Calculated properties

Zr2La2O7 pyrochlore by PBEsol, Reuss's bound at 300 K -> PBEsol Reuss bulk modulus KR at 300 K 162 GPa [lab value: bulk modulus 168 GPa (powder, synchrotron XRD in a diamond anvil cell)]